Calculated properties

When ScAu₂NiO₄ (space group P3̄m1) is calculated with r2SCAN (remark: not the ground state), the density of states within about 0.2 eV of the Fermi level is 0.341 states/eV per atom, the spin polarisation near the Fermi level is 80.99 % and the largest spin moment on one atom is 1.227 μB.
When Hf₃ZrO₈ (space group P4/mmm) is calculated with PBE, the volume is 11 Å³/atom.
When B1 SiC is calculated with PBE, the density of states within about 0.2 eV of the Fermi level is 0.136 states/eV per atom.
When Mg2Co5NiB2 (space group P4/mbm) is calculated with PBE, the net magnetic moment is 0.3 μB/atom.
We ran PBEsol on half-Heusler IrMnSb (under uniaxial strain of -2.4% in the [001] direction) and found that its density is 11.24 g/cm³, its mean distance to the nearest neighbour is 2.607 Å, its shortest distance from Sb to its first shell of neighbours is 2.607 Å, its longest distance from Sb to its first shell of neighbours is 2.607 Å and its mean transverse strain is 0.941 %.
We ran r2SCAN on high tridymite (SiO₂) ((101̄0) plane strained biaxially by +1.6%) and found that its volume is 17 Å³/atom. As measured, unstrained SiO2 (P63/mmc) has a volume of 15.23 Å³/atom (diffraction).
When RuGe₂ (space group Fm3̄m) is calculated with PET-OMat-S (machine-learned potential), the lowest optical phonon at the zone centre (negative if imaginary) is 152.0 cm⁻¹.
We ran PET-MAD-S 1.6 (machine-learned potential) on CaMg2Bi2 (space group P-3m1) (+1.5% uniaxial strain along [0001]) and found that its energy relative to the unstrained cell is 1.202 meV/atom and its uniaxial stress, positive in tension is 0.833 GPa.
We ran PBEsol on BaSrMn₂O₆ (space group P4/mmm) (remark: not the ground state) and found that its density is 6.293 g/cm³, its mean distance to the nearest neighbour is 2.069 Å, its lattice constant a is 3.848 Å, its lattice constant c is 7.680 Å and its mean distance from the Mn site to its 6 nearest neighbours is 1.923 Å.
We ran PBEsol on cubic Mn₃Ga (space group Fm3̄m) (under uniaxial strain of +1.5% in the [110] direction) and found that its net magnetic moment is 0.0 μB/atom. Experimentally, Mn3Ga (cubic D0_3, Fm-3m) has a saturation moment per atom of 0.133 μB (film, 300 K, on V-buffered MgO, possible atomic disorder).
When defect chalcopyrite HgGa2S4 (space group I-4) (+0.5% biaxial strain in the (001) plane) is calculated with HSE06@PBE, the calculated smallest direct gap is 2.668 eV. In the lab, unstrained HgGa2S4 (thiogallate, I-4) shows a smallest direct gap of 2.84 eV (300 K, optical).
We ran PBE on δ-HfN and found that its elastic constant C44 is 120.0 GPa, its Poisson's ratio (Hill average) is 0.255, its longitudinal speed of sound in a polycrystal is 5.941 km/s, its transverse speed of sound in a polycrystal is 3.408 km/s and its elastic Debye temperature is 497.0 K. Measurements on HfN (Fm-3m) find a C44 of 150 GPa (295 K, neutron scattering), a Poisson's ratio of 0.28 (sound velocity) and a Debye temperature of 421 K (calorimetric).
When Cd₄SeTe₃ (space group Pmm2) is calculated with HSE06@PBE, the calculated band gap is 1.3 eV.
We ran GW (G0W0 from PBE) on ScAlB₂N₄ (space group P3m1) and found that its calculated smallest direct gap is 3.143 eV.
We ran PET-OMAD-S (machine-learned potential) on wurtzite InAs (space group P6₃mc) (under biaxial strain of -4.5% in the (0001) plane, other dimensions fixed) and found that its lowest optical phonon at the zone centre (negative if imaginary) is 27.42 cm⁻¹.
When CsRbPdBr5F (space group Imm2) is calculated with PBEsol, the mean electron effective mass is 0.62 m_e.
We ran PBEsol on Fe3Co3Mg2C2 (space group P4mm) (on the lattice of Fe3Co3Zn2C2) and found that its density of states within about 0.2 eV of the Fermi level is 0.709 states/eV per atom, its spin polarisation near the Fermi level is -61.44 % and its largest spin moment on one atom is 1.347 μB.
We ran r2SCAN on Sb₃AlAs₄ (space group Pmm2) (remark: doubtful: it includes the strain energy of another functional's geometry) and found that its formation energy is 0.0 eV/atom.
When Pb₂HfTiO₆ (space group I4mm) (under biaxial strain of +2% in the (100) plane, other dimensions fixed) is calculated with r2SCAN, the mean distance to the nearest neighbour is 2.064 Å, the shortest distance from Hf to its first shell of neighbours is 1.934 Å and the longest distance from Hf to its first shell of neighbours is 2.394 Å.
When face-centered cubic Zr is calculated with revTPSS, the volume is 23 Å³/atom. In the lab, Zr (Im-3m) shows a volume of 23.72 Å³/atom (diffraction).
We ran PBE on ZrWC (space group P3m1) and found that its elastic constant C13 is 128.1 GPa, its elastic constant C33 is 409.7 GPa, its elastic constant C44 is 68.84 GPa, its Drude plasma energy (in the basal plane) is 1.488 eV, its Drude plasma energy (along c) is 1.526 eV and its resistivity times mean free path, ρλ (mean over directions) is 44.81 10⁻¹⁶ Ω m².
When Mg₂GeO₂S₂ (space group Cm) is calculated with r2SCAN, the calculated smallest direct gap is 1.607 eV.
When orthorhombic PtSi (space group Pnma) (+3% biaxial strain in the (001) plane) is calculated with AM05, the density of states within about 0.2 eV of the Fermi level is 0.244 states/eV per atom.
We ran LAK on Fe₂Co₃Ag₃ (space group P4mm) and found that its net magnetic moment is 1.4 μB/atom.